Formula	Space group	Case	Method	Remark	net magnetic moment μ [Bohr magnetons per atom]	measured
FeNi4	C2/m	-	DFT (PBE)	-	1.02	Fe0.2Ni0.8 (alloy, Fm-3m): saturation moment per atom 1.04 μB
layered LiNiO2	R-3m, No. 166	+1.5% (0001) biaxial strain, out-of-plane dimension fixed	DFT (PBE)	-	0.25	-
VMoSe3S	P3m1, No. 156	at p = 1 GPa	hybrid DFT (HSE06)	-	0.17	-
CoNiSi	P6_3/mmc, No. 194	lattice parameters set to PdNiSi values	revPBE	-	0.37	-
MgVPCl	P4/mmm, No. 123	-1.5% (001) biaxial strain	DFT (PBE)	-	0.00	-
Pb2CuWO6	I4/m	-	PW91	doubtful: the run may have ended in a false, metastable or unconverged electronic or spin state	0.00	-
Mn	Im-3m, No. 229	-	DFT (PBE)	not the ground state; doubtful	0.80	-
CdMnS2	C2/m, No. 12	-	DFT (PBEsol)	-	0.00	-
Cd6MnO8	Fm-3m, No. 225	-	PBE+U	-	0.20	-
Hf6VSiC4	P-6m2, No. 187	lattice parameters set to Ti6VSiC4 values	DFT (r2SCAN)	doubtful	0.00	-
ReMoS3Se	P3m1, No. 156	-	MS2	-	0.09	-
CoPt	P-6m2, No. 187	lattice parameters set to CoCu values	revTPSS	-	1.02	unstrained CoPt (P4/mmm): saturation moment per atom 1.2 μB (magnetization)
Ba2Mg2NiF10	C2/m	-	PBE+U	-	0.13	-
CaCu5-type YCo5	-	+2.25% (0001) biaxial strain, out-of-plane dimension fixed	DFT (PBEsol)	-	1.22	unstrained YCo5 (P6/mmm): saturation moment per atom 1.283 μB (powder, 4.24 K, magnetization in fields up to 70 kOe)
NbTiO4	P4/mmm, No. 123	-	LAK	-	0.17	-
TlFeO3	R-3c	spins ferromagnetic	LAK	-	0.98	-
Gd2Pt3Pd4In16	Cmmm, No. 65	-	PBE+U	-	0.58	-
Sc2MnBiO6	R3	-	DFT (PBE)	-	0.40	-
Rb2LiMoF6	Fm-3m, No. 225	-	RPBE	-	0.30	-
InScMn2O6	P-3m1	spins ferromagnetic	DFT (PBEsol)	-	0.74	-
Hf2TiMoSi2	P2_1/m, No. 11	-2.4% (010) biaxial strain	DFT (PBE)	-	0.10	-
MgMnO2	P3m1, No. 156	-	WC	not the ground state	1.25	-
FeZnTe2	P-4m2, No. 115	+3.6% (001) biaxial strain	DFT (LDA)	-	0.00	-
Mn6Ga2CN	P4/mmm, No. 123	uniaxial strain ε = -2.25% along [001]	DFT (PBEsol)	-	0.72	-
NiPt	R-3m, No. 166	-	DFT (PBE)	-	0.51	NiPt (disordered, Fm-3m): saturation moment per atom 0.25 μB (disordered, vibrating sample magnetometer)
Na4AuNiO5	Cmcm, No. 63	-	DFT (r2SCAN)	-	0.00	-
stannite Cu2MnSnS4	-	uniaxial strain ε = +1.5% along [100]	DFT (PBE)	-	0.61	unstrained Cu2MnSnS4 (I-42m): saturation moment per atom 0.5875 μB (in a saturating field, 1.4 K, vibrating-sample magnetometry)
Y3Mn2Sn2	Pbcm, No. 57	-	DFT (PBE)	-	0.71	-
RuCo2Ni	P4/mmm, No. 123	-	DFT (PBEsol)	not the ground state	0.68	-
Pb2ZrRuO6	P4mm, No. 99	at p = 7.5 GPa	revTPSS	-	0.18	-
Co5Pd	R32	-3% uniaxial strain along [1-100], other dimensions held	SCAN	-	1.55	-
Mn3Ni3BiP2	P-6, No. 174	-	DFT (r2SCAN)	-	1.22	-